PET-OMat-S (machine-learned potential) run on Pb5GeSn4 in I-4m2, at 4 GPa (remark: without LO-TO splitting) finished: top zone-centre optical mode = 188 cm⁻¹
optB88-vdW run on trigonal ZrSi2C3 in P3m1 (remark: doubtful) finished: CBM effective mass = 0.62 m0
r2SCAN+D3(BJ) run on tetragonal La2OS2 in P4/nmm finished: calculated density = 4.963 g/cc, avg. NN distance rNN = 2.580 angstrom, lattice parameter a = 4.092 angstrom, c lattice constant = 14.30 angstrom, average distance from the La site to its first coordination shell = 2.652 angstrom
DFT (r2SCAN) run on tetragonal barium tantalum oxide Ba2TaO4 in I4/mmm, pressure: 2 GPa finished: lattice parameter a = 4.067 angstrom, c lattice constant = 13.35 angstrom, calculated density = 7.818 g/cc, avg. NN distance rNN = 2.206 angstrom, shortest bond length from Ta to its first coordination sphere = 2.023 angstrom, d_max from Ta to its first coordination shell = 2.033 angstrom
DFT (PBEsol) run on tetragonal aluminum tin selenide Al2SnSe in I-42d, +3% biaxial (110) strain at constant perpendicular cell length (remark: doubtful) finished: mean electronic dielectric constant ε∞ = 14.43, direction-averaged n(0) = 3.799
r2SCAN+D3(BJ) run on monoclinic platinum nickel telluride PtNiTe4 in P2/m finished: average distance from the Te site to its 3 nearest neighbors = 2.641 angstrom
HISS run on GaBr2I in P63/mmc, -1.5% biaxial strain in the (11-20) plane, other dimensions held finished: calculated direct band gap = 2.294 eV
HISS run on Y2CuGa in P4/mmm finished: near-Fermi-level density of states (DOS, window half-width ≈ 0.2 eV) = 0.483 states/eV per atom, ⟨vF⟩ = 4.914 10⁵ m/s
AM05 run on K2Na2MgZn3P4 in Fmm2 finished: formation energy = -0.43 eV per atom
PET-OMAD-S (machine-learned potential) run on cubic SrIn5 intermetallic in F-43m finished: polycrystalline longitudinal elastic wave velocity vl = 2.761 km s⁻¹, S-wave velocity of the polycrystalline material = 1.151 km s⁻¹, Debye temperature ΘD from the average sound velocity = 128.4 K
rVV10 run on monoclinic InCl2Br in C2/m, +1.5% shear, axes [010] and [001] finished: lowest q = 0 optical phonon frequency ν_opt (minus sign if imaginary) = 52.61 cm⁻¹
DFT-LDA run on cubic TiNb2Mo intermetallic in Fm-3m (remark: without LO-TO splitting) finished: top zone-centre optical mode = 242 cm⁻¹
hybrid DFT (HSE06) run on tetragonal In3IrAu2 intermetallic in P4/mmm finished: formation energy = -0.11 eV per atom
DFT (r2SCAN) run on rhombohedral ordered In0.8Al0.2P in R3m finished: calculated electronic band gap = 1.38 eV; vs lab value: In0.8Al0.2P (P63mc): band gap = 1.8 eV (nanostructure, 300 K, broad cathodoluminescence peak assigned to the shell)
MACE-MPA-0 (machine-learned potential) run on triclinic lutetium scandium sulfide Lu3ScS8 in P1 finished: formation energy = -1.63 eV per atom
hybrid DFT (HSE06) run on tetragonal magnesium zinc nitride Mg2ZnN2 in I4/mmm, -1% axial strain in the [100] direction finished: calculated electronic band gap = 1.20 eV
DFT (r2SCAN) run on CoCu2Sn2 in P3m1, at 16 GPa finished: near-Fermi-level density of states (DOS, window half-width ≈ 0.2 eV) = 0.355 states/eV per atom
DFT (r2SCAN) run on tetragonal manganese rhenium gallium silicide Mn3ReGa4Si4 in I4mm finished: formation energy = -0.17 eV per atom
hybrid DFT (HSE06) run on tetragonal ordered Sn0.1Ge0.3Si0.6 in I-4m2 finished: calculated direct band gap = 0.867 eV, directional harmonic mean hole mass ⟨1/mh*⟩⁻¹ = 0.175 m0
vdW-DF3-opt2 run on monoclinic In2PbGeTe2 in Cm, +2% equibiaxial strain in (001) finished: volume per atom = 35.8 A^3/atom
SevenNet-0 (machine-learned potential) run on monoclinic TaPO in P2_1/c finished: lowest q = 0 optical phonon frequency ν_opt (minus sign if imaginary) = -72.64 cm⁻¹
hybrid DFT (HSE06) run on rhombohedral cesium silver cerium chloride CsAg2CeCl6 in R3, in the CsNa2CeCl6 lattice finished: calculated electronic band gap = 3.87 eV
SevenNet-l3i5+D3(BJ) (machine-learned potential) run on orthorhombic lanthanum(III) iodide (LaI3) in Cmcm finished: volume per atom = 37.8 A^3/atom
DFT (r2SCAN) run on LuSbO4 in I41/a finished: calculated electronic band gap = 3.05 eV
DFT (r2SCAN) run on HfW2TiSi4 in Pm finished: near-Fermi-level density of states (DOS, window half-width ≈ 0.2 eV) = 0.284 states/eV per atom
SG4 run on zinc blende aluminium arsenide in F-43m, -0.75% equibiaxial strain in (001) finished: volume per atom = 22.6 A^3/atom; vs lab value: unstrained AlAs (F-43m): volume = 22.67 Å³/atom (diffraction)
MACE-MPA-0 (machine-learned potential) run on rhombohedral GaGeAs in R-3m finished: formation energy = -0.16 eV per atom
DFT (PBEsol) run on chalcopyrite ZnGeSb2, -1.5% equibiaxial strain in (001) finished: lowest q = 0 optical phonon frequency ν_opt (minus sign if imaginary) = 46.38 cm⁻¹
DFT-LDA run on K2InScS4 in P-3m1 finished: calculated direct band gap = 2.039 eV
DFT (PBEsol) run on cubic ordered Mg0.25Zn0.75Te in P-43m (remark: without LO-TO splitting) finished: top zone-centre optical mode = 266 cm⁻¹
r2SCAN+D3(BJ) run on triclinic LuZn2SbSO5 in P1 finished: calculated direct band gap = 1.943 eV
DFT (PBEsol) run on tetragonal Ti4RhAg intermetallic in P4/mmm finished: volume per atom = 15.8 A^3/atom